According to LDA, BaMg2SbBi in P3m1, #156 has a B0 of 41 GPa. According to PET-MAD-S 1.6 (machine-learned potential), Ru4RhPt intermetallic in P-6m2, #187 has a ΔHf of 0.01 eV/atom. At the r²SCAN level, Au5Sn intermetallic in R32, #155 (+1.5% uniaxial strain along [0001]) shows an electronic density of states near the Fermi level (within about 0.2 eV) of 0.260 states/eV per atom. At the r²SCAN level, CaZrN2 in R-3m (remark: without LO-TO splitting) shows a highest optical phonon frequency at Γ of 615 cm⁻¹. According to r²SCAN-L, L13 Pt3Cu has an electronic density of states near the Fermi level (within about 0.2 eV) of 0.878 states/eV per atom and an average band velocity magnitude at EF of 4.759 10⁵ m/s. According to PET-OMat-S (machine-learned potential), ordered GaAs0.75Sb0.25 in I-42m, #121 has a ΔHf of -0.27 eV/atom. According to r²SCAN, Mg3Cd3Se2Te4 in P3m1 has a calculated energy band gap of 1.48 eV. At the LAK level, Al6As5Sb in P3m1, #156 shows a calculated energy band gap of 1.26 eV. At the r²SCAN level, ScZrRuCu intermetallic in P4mm, #99 shows a ρ_calc of 7.299 g/cm³, a mean NN distance of 2.788 Å, an a-axis length of 3.248 Å, a unit-cell parameter c of 6.487 Å and a mean bond length between the Cu site and its 8 nearest neighbours of 2.829 Å. According to r²SCAN, KNbS3 in R-3 has a static εr of 12.7. At the r²SCAN level, indium gallium aluminum arsenide (InGaAlAs3) in Pmm2, #25 shows a cell volume per atom of 24.6 A^3/atom. According to r²SCAN+SOC, NbCuZn2 intermetallic in P4/mmm, #123 has an electronic density of states near the Fermi level (within about 0.2 eV) of 0.371 states/eV per atom and an average band velocity magnitude at EF of 6.664 10⁵ m/s. According to MACE-MPA-0+D3(BJ) (machine-learned potential), ordered Cd0.2Zn0.8Se0.8Te0.2 in Imm2, #44 (at 1.5 GPa) (remark: without LO-TO splitting) has a highest optical phonon frequency at Γ of 238 cm⁻¹. At the rev-vdW-DF2 level, TaSnSSe3 in P3m1 shows a calculated energy band gap of 0.00 eV. According to r²SCAN, cobalt iridium nickel silicide (Co3Ir3Ni2Si4) in I-42m, #121 has a cell volume per atom of 13.1 A^3/atom. According to AM05, GaAl2P2Sb in I-4m2, #119 (+3% biaxial strain in the (001) plane) has a calculated energy band gap of 0.90 eV. At the DD-PBE0 level, TiAuGa intermetallic in F-43m, #216 shows a calculated energy band gap of 0.81 eV. According to HISS, Sr4GeTeI2 in P2/m, #10 (+1.5% uniaxial strain along [100]) has a calculated direct gap Eg,dir of 0.772 eV, an E_strained − E_unstrained of 1.060 meV atom⁻¹ and an axial stress under uniaxial loading (tensile positive) of 0.579 GPa. At the LDA level, Cs5AuSOSe in P4mm, #99 shows a cell volume per atom of 39.3 A^3/atom. At the HSE06 level, ordered Sn0.2Si0.8C in P3m1, #156 (remark: doubtful: it includes the strain energy of another functional's geometry) shows a ΔHf of 0.03 eV/atom. At the r²SCAN level, ordered Ga0.6Al0.4As0.4Sb0.6 in R3m, #160 (remark: without LO-TO splitting) shows a highest optical phonon frequency at Γ of 356 cm⁻¹. At the MACE-MPA-0 (machine-learned potential) level, HfPdZn2 intermetallic in F-43m, #216 shows a shear modulus (VRH average) of 28.72 GPa, an aggregate Young's modulus Y (VRH) of 80.06 GPa, an elastic stiffness coefficient c11 of 139.2 GPa, an elastic stiffness coefficient c12 of 119.1 GPa, an elastic stiffness coefficient c44 of 55.97 GPa and a Poisson's ratio νH in the Hill approximation of 0.394. At the rMS-RPBEl level, vanadium platinum germanide (VPtGe) in P21/m, #11 (+4.5% biaxial strain in the (100) plane, other dimensions held) shows an electronic density of states near the Fermi level (within about 0.2 eV) of 0.609 states/eV per atom. At the GW (G₀W₀@r²SCAN) level, Mg2Cd5STe6 in R3m, #160 shows a calculated direct gap Eg,dir of 1.414 eV. In the lab, unstrained NbS2 (P63/mmc) shows a band gap of 0 eV (a metal, no gap). At the HSE06+D3(BJ) level, 2H-niobium disulfide (+3% uniaxial strain along [11-20], other dimensions held) shows a calculated energy band gap of 0.00 eV. According to vdW-DF-cx, Ti2Nb intermetallic in I4/mmm, #139 has an electronic density of states near the Fermi level (within about 0.2 eV) of 1.591 states/eV per atom and an average band velocity magnitude at EF of 2.882 10⁵ m/s. According to PET-OMAD-S (machine-learned potential), WTiSiGe3 in Cm, #8 has a ΔHf of -0.27 eV/atom. According to revTPSS, zirconium manganese oxide (Zr3MnO) in Pm-3m, #221 has an electronic density of states near the Fermi level (within about 0.2 eV) of 0.820 states/eV per atom, a near-EF spin polarization of -21.85 % and a max. atomic spin moment ms of 3.462 Bohr magnetons. According to PBEsol, TiSiC2 in P3m1, #156 (remark: doubtful) has a CBM effective mass of 0.25 m_0. At the M11-L level, ordered K0.5Na0.5NbO3 in R3m, #160 shows a calculated energy band gap of 2.73 eV. At the DD-RSH-CAM+SOC level, calcium lead titanium oxide (CaPbTi2O6) in P4mm, #99 shows a calculated direct gap Eg,dir of 5.087 eV. At the B3PW91 level, NaYO2 (sodium yttrium oxide) in R3m, #160 shows a calculated energy band gap of 5.86 eV.